Calculated properties

SbO(SO4)F in P2_1/c, No. 14 | r2SCAN+rVV10 | B0 69 GPa
Bi2SeCl in R-3m, No. 166 | r2SCAN+rVV10 | B0 26 GPa
BaPbSe2 in Fd-3m, No. 227 | DFT-r2SCAN | B0 44 GPa
Mn7Ni8Al5 in I4/mmm, No. 139 | DFT-r2SCAN | B0 101 GPa
Sr3As4 in Fdd2, No. 43 | r2SCAN+rVV10 | B0 43 GPa
Ta2O5 in Cmmm, No. 65 | r2SCAN+rVV10 | B0 135 GPa
Zr2Mo2C3As in P63/mmc | DFT-PBEsol | B0 245 GPa
Ir2Si in P2/m | DFT-r2SCAN | B0 305 GPa
BiIn3(BO3)4 in R-3c | DFT-r2SCAN | B0 159 GPa
Fe8AuAl in P4/mmm, No. 123 | DFT-r2SCAN | B0 163 GPa
Ba7Ca16BeBr48 in P31m | DFT-r2SCAN | B0 18 GPa
CuTaS2 in P-3m1 | DFT-r2SCAN | B0 52 GPa
Cs5RbPtTe2 in Pnma, No. 62 | r2SCAN+rVV10 | B0 13 GPa
rutile VO2 in P4_2/mnm, No. 136 | DFT-PBEsol | B0 246 GPa; vs measured: VO2 (monoclinic M1, P21/c): bulk modulus = 194 GPa (single crystal, 300 K, single-crystal XRD equation of state)
ScSeCl in Pmmn, No. 59 | r2SCAN+D4 | B0 29 GPa
IrGe in Pnma, No. 62 | DFT-r2SCAN | B0 186 GPa
InGaN2 in P-4m2, No. 115 | DFT-r2SCAN | B0 164 GPa
KHg4InGa4Se6S6 in P1, No. 1 | DFT-r2SCAN | B0 30 GPa
Sc2NiGa2 in Amm2, No. 38 | DFT-r2SCAN | B0 93 GPa
MoRe2B in Cmcm, No. 63 | DFT-PBEsol | B0 365 GPa
Na4PtHf4N6 in P2/m, No. 10 | DFT-r2SCAN | B0 98 GPa
RuO2 in I4_1/amd, No. 141 | DFT-r2SCAN | B0 197 GPa; vs measured: RuO2 (P42/mnm): bulk modulus = 270 GPa
PdPt4 in R-3m, No. 166 | DFT-r2SCAN | B0 245 GPa
Sc5Te4Se4 in R3m, No. 160 | r2SCAN+rVV10 | B0 48 GPa